Calculated properties

Calculations on LaCrO₄ in I4₁/a (FM ordering) with DFT-r2SCAN yield a cell parameter a of 5.187 Å, a c of 11.96 Å, a mass density of 5.261 g/cc and a mean nearest-neighbour distance of 1.847 Å.

Calculations on Pt₇Si in Fm3̄m with DFT-PBEsol yield a N(E) within ~0.2 eV of E_F of 1.059 states/eV per atom.

Calculations on Sc₃InGa₂Al₄P₁₀ in C2 with DFT-r2SCAN yield an electron band mass of 0.57 m_0.

Calculations on ordered Cd₀.₂₅Hg₀.₇₅S₀.₅Te₀.₂₅Se₀.₂₅ in Imm2 (Imm2 site ordering, fraction of unlike pairs = 100%) with Stillinger-Weber (force field) yield a B_0 of 56 GPa.

With WC, we obtain for Y2NiZn3 in Pmm2 (remark: doubtful: it includes the strain energy of another functional's geometry) a ΔE_f of -0.4 eV/atom.

Calculations on ZrScC₄ in P6/mmm with PET-OMAD-S (machine-learned potential) (remark: doubtful: it relaxed to a cell whose proportions differ from the given one's by over 8%) yield a lowest q = 0 optical phonon frequency ν_opt (minus sign if imaginary) of 126.4 cm⁻¹.

With DFT-HSE06, we obtain for ordered Hg₀.₄Zn₀.₆Se₀.₆Te₀.₄ in Cm a calculated smallest valence-to-conduction band gap at the same k-point of 0.834 eV.

Calculations on Sc4IrCu3 in I4/mmm (I4/mmm order with 50% unlike pairs) with r²SCAN+rVV10 yield a volume of 17 Å^3/atom.

With DFT (LDA), we obtain for BeFe₂Si in Fm3̄m a calculated band gap of 0.0 eV.

Calculations on Ru₇Rh₂Ni in P3m1 (biaxially strained by -3% in the (0001) plane) with MS-B86bl yield a N(E) within ~0.2 eV of E_F of 0.913 states/eV per atom.

With DFT-r2SCAN, we obtain for PdPt₃Al₈ in Pm3̄m a reflectance R at λ = 589 nm of 87.32 %, a k (589 nm) of 3.518 and a k (193 nm) of 1.639.

Calculations on ordered Sn₀.₁₂₅Ge₀.₁₂₅Si₀.₇₅ in I4̄ (biaxially strained by -1.2% in the (100) plane) with DFT-PBEsol yield a ΔE vs. the undeformed cell of 2.981 meV/atom and a ⟨σ_∥⟩ (tension positive) of -1.813 GPa.

Calculations on SiSSe in P2₁/c (-1% [001] uniaxial strain) with rMS-RPBEl (remark: doubtful) yield a hole conductivity effective mass (directional harmonic mean) of 1.636 m_0.

With rVV10, we obtain for XeC₂O₄F₂ in P1̄ (in the XeN₂O₄F₂ lattice) a calculated band gap of 3.1 eV.

With HSE06+D3, we obtain for C₁₅H₁₀Te₂ in P1̄ a calculated smallest valence-to-conduction band gap at the same k-point of 1.300 eV.

Calculations on YCuP₂Te₆ in P3̄1c with HSE06+D3(BJ) yield a calculated band gap of 0.8 eV.

With PET-OMat-S (machine-learned potential), we obtain for ordered InP₀.₂₅As₀.₂₅Sb₀.₅ in I4̄2m a volume of 32 Å^3/atom.

Calculations on BiNbO₄ in C2/c (biaxially strained by +0.75% in the (010) plane) with DFT-PBEsol yield a volume of 13 Å^3/atom. Measurements on unstrained BiNbO4 (P-1) find a volume of 13.55 Å³/atom (diffraction).

Calculations on TmAgSe2 in P-421m with MACE-MPA-0 (machine-learned potential) yield a ΔE_f of -1.2 eV/atom.

With DFT-PBEsol, we obtain for CdTe in Pm3̄m a N(E) within ~0.2 eV of E_F of 0.713 states/eV per atom and an average Fermi velocity of 7.850 10⁵ m/s.

Calculations on Ti3Cu in Pm-3m with DFT-PBEsol (remark: without LO-TO splitting) yield a highest-frequency Γ mode without LO–TO splitting of 275 cm⁻¹.

Calculations on U2Rh2Ga in P4/mbm with DFT-r2SCAN yield a calculated band gap of 0.0 eV.

Calculations on Cd₃CaO₄ in Cmmm (biaxially strained by -0.5% in the (001) plane) with MS-B86bl yield a calculated smallest valence-to-conduction band gap at the same k-point of 0.301 eV.

Calculations on COTe in R3m with rVV10 yield a calculated smallest valence-to-conduction band gap at the same k-point of 2.699 eV.